Within r²SCAN, Ca3Ta2O3Te4 (P63) is found to have a V/N of 23.2 Å³ per atom.

Cd$_3$STe$_2$ (Imm2, no. 44) (-3% (001) biaxial strain, out-of-plane dimension fixed) was studied in LDA, where its hole effective mass (harmonic mean over directions) equals 0.150 m_e, its total energy per atom referenced to zero strain equals 20.53 meV per atom and its half-trace of the in-plane stress tensor (compression negative) equals -3.860 GPa.

Within LAK, K$_2$CaH$_4$ (I4/mmm, no. 139) is found to have a calculated band gap of 4.00 eV.

La$_3$Se$_4$ (R$\bar{3}$m, no. 166) was studied in rVV10, where its calculated band gap equals 0.00 eV. As measured, La3Se4 (Th3P4 type, I-43d) has a band gap of 0 eV (a metal, no gap).

Within PBEsol, Al$_4$SnGeTe$_2$ (I$\bar{4}$, no. 82) (under uniaxial strain of +2.4% in the [110] direction) is found to have an effective mass of electrons of 0.16 m_e.

Ba$_2$Ag$_4$Sn$_3$P (P$\bar{4}$m2, no. 115) was studied in TPSS, where its average DOS within approximately ±0.2 eV of the Fermi level equals 0.440 states/eV per atom.

Within PET-OMAD-S+D3(BJ) (machine-learned potential), Rh$_8$Al$_5$Ga$_3$ (P1, no. 1) (P1 configuration, 50% heteroatomic pairs) is found to have a V/N of 13.2 Å³ per atom.

BaAu$_2$SiS$_3$Se (P1, no. 1) (P1 configuration, 40% heteroatomic pairs) was studied in HSE06, where its V/N equals 25.8 Å³ per atom.

Within r²SCAN, LaFe$_4$Al$_8$ (I4/mmm, no. 139) (opposite spins on successive (110) layers) is found to have an average DOS within approximately ±0.4 eV of the Fermi level of 0.547 states/eV per atom, a maximum local spin moment of 2.159 μ_B and a ΔE relative to the FM-initialized calculation of 6.06 meV per Fe atom.

Ba$_2$CaSeO$_6$ (Fm$\bar{3}$m, no. 225) was studied in LDA, where its V/N equals 13.5 Å³ per atom.

Within SCAN, GaInPAs (Pmm2, no. 25) is found to have a calculated smallest direct gap of 0.633 eV.

Within SCAN, InTe (Pm-3m) is found to have a calculated band gap of 0.00 eV. As measured, InTe (tetragonal TlSe-type, I4/mcm) has a band gap of 0.4 eV (77 K, scanning tunnelling spectroscopy).